YNi2Si2 [I4/mmm] / rSCAN / density of states within about 0.2 eV of the Fermi level: 0.582 states/eV per atom
tetragonal LiBGeO4 [I-4], biaxially strained by +0.8% in the (001) plane / PBEsol / electron effective mass: 0.58 electron masses
cubic Nb3In [Pm-3n] / PBEsol / density: 8.969 g/cm³ / mean distance to the nearest neighbour: 2.709 Å / lattice constant a: 5.262 Å / mean distance from the In site to its 12 nearest neighbours: 2.942 Å; vs experiment: a = 5.3 Å (powder)
ZnSiN2 [P3m1], -1% biaxial strain in the (0001) plane / PBEsol / elastic constant C13: 99.13 GPa / elastic constant C33: 425.1 GPa / elastic constant C44: 73.35 GPa / energy relative to the unstrained cell: 3.103 meV/atom / mean in-plane stress, positive in tension: -4.214 GPa / Poisson's ratio (Hill average): 0.288